| Formula | Space group | Case | Theory | Remark | Result | experiment |
|---|---|---|---|---|---|---|
| LaIr2 | Fd-3m | on the lattice of LaPt2 | PBEsol | doubtful | average DOS within approximately ±0.2 eV of the Fermi level 0.571 states/eV per atom | - |
| layered LCO | R-3m | under 5 GPa | PBEsol | - | B0 183 GPa | LiCoO2 (R-3m): bulk modulus = 149 GPa (powder, high-pressure X-ray diffraction) |
| VHf₂CN₂ | P3m1 | - | r2SCAN | - | V/N 10.9 Å^3/atom | - |
| Al₅NbTaTi | P4/mmm | - | PET-OMAD-S (machine-learned potential) | without LO-TO splitting | ω_max(Γ) 321 cm-1 | - |
| B2 ZrRu | Pm-3m | +3% biaxial strain in the (001) plane, other dimensions held | WC | doubtful | average Fermi velocity 5.469 10⁵ m/s | - |
| MoTiC | R3m | - | PBEsol | without LO-TO splitting | ω_max(Γ) 693 cm-1 | - |
| Al₆WTa | Cmmm | - | PBEsol | without LO-TO splitting | ω_max(Γ) 399 cm-1 | - |
| ordered Ge₀.₂₅Si₀.₇₅ | Fmm2 | -1% [100] uniaxial strain | GFN1-xTB (tight binding) | - | V/N 23.6 Å^3/atom | - |
| gallium-I | - | strained +3.6% in shear between [010] and [001] | SevenNet-l3i5 (machine-learned potential) | - | strain energy per atom 0.904 meV/atom; shear stress 0.388 GPa | - |
| beta-tin | I4₁/amd | (001) biaxial strain, ε = +1.6% | PBEsol | - | average DOS within approximately ±0.2 eV of the Fermi level 0.479 states/eV per atom; average Fermi velocity 12.96 10⁵ m/s; ħω_p (directional average) 9.152 eV; basal-plane Drude plasma energy ħω_p 9.426 eV; unscreened plasma frequency along c 8.577 eV; orientationally averaged ρλ figure of merit 8.192 10⁻¹⁶ Ω m² | - |
| SnGeSi₄ | I-4m2 | (001) biaxial strain, ε = +4.5% | PBEsol | - | perpendicular strain ε⊥ along the (001) normal -3.857 % | - |
| AuCu3-type lanthanum tristannide | - | - | PBEsol | - | crystal density 7.761 g/cm3; average nearest-neighbor distance ⟨dNN⟩ 3.346 angstrom; unit-cell parameter a 4.731 angstrom; average distance d_avg from Sn to the 12 nearest atoms 3.346 angstrom | a = 4.778 Å (polycrystal, powder X-ray diffraction) |